Computed values

At the AM05 level, Cu4ZnCdGe2Se8 (Amm2) shows a formation energy of -0.33 eV atom⁻¹.
According to mBEEF, Zr2TiGe2 (P4/mbm, No. 127) has a near-Fermi-level density of states (DOS, window half-width ≈ 0.4 eV) of 0.835 states/eV per atom.
According to PBEsol, TiRh5Ga4 (P4/mmm, No. 123) has a near-Fermi-level density of states (DOS, window half-width ≈ 0.2 eV) of 0.443 states/eV per atom.
At the WC level, Rh3Zn2Sb(11-20) (P-3m1, No. 164) (4.3 Å thin film) shows a theoretical band gap of 0.00 eV.
At the BEEF-vdW level, a neutral Sb vacancy (site 1 of 7) in InAl6Sb7 (R3m) (42-atom cell, from the pure elements) (remark: doubtful: it includes the strain energy of another functional's geometry) shows an E_form of 3.16 eV.
According to MACE-MPA-0 (machine-learned potential), the (001) surface of Ta5Mo2 (I4/mmm) (11.4 Å film) has an E_surf of 2.82 J m⁻².
At the PBEsol level, open-framework silicon (Si24) (Cmcm, No. 63) shows a bulk elastic modulus of 82 GPa. As measured, it has a bulk modulus of 91 GPa (powder, synchrotron X-ray diffraction in a diamond anvil cell).
At the HSE06 level, Zr6AlCrO2 (Amm2, No. 38) shows an atomic volume of 16.7 Å^3/atom.
At the PBEsol level, Ti2TaCo3(001) (Imma, No. 74) (5.9 Å thin film) shows a work function φ of 4.25 eV.
At the PBEsol level, RhCo3Ni2 (Pm, No. 6) (remark: doubtful: it relaxed to a cell whose proportions differ from the given one's by over 8%) shows a near-Fermi-level density of states (DOS, window half-width ≈ 0.4 eV) of 1.118 states/eV per atom, a spin polarization near the Fermi level of -43.19 % and a largest atomic spin magnetic moment of 1.806 μ_B.
At the r2SCAN level, the neutral hafnium vacancy (site 1 of 3) in Hf5Te8 (C2/m, No. 12) (Hf-rich environment, 26 atoms per supercell) shows an E_form of 0.21 eV.
At the SOGGA level, a neutral nickel-on-copper antisite in Ni7Cu2 (P-62m, No. 189) (Cu-rich environment, 27 atoms per supercell) (remark: doubtful: it includes the strain energy of another functional's geometry) shows an E_form of -0.14 eV.
At the HSE06 level, Si substituting for As (site 2 of 6) in In7PAs6 (P1) (1 in 12) (remark: doubtful: it includes the strain energy of another functional's geometry) shows a substitution energy E_sub of 1.79 eV.
According to HSE06, the (11-20) surface of Sc2CuGa3 (P3m1) (10.5 Å film) has a work function φ of 4.25 eV.
According to PBEsol, TiV2(10-10) (P63/mmc, No. 194) (4.3 Å thin film) has an E_surf of 2.30 J m⁻².
At the PBEsol level, SrGaBi(110) (Pnma, No. 62) (8.4 Å thin film) shows an E_surf of 0.54 J m⁻².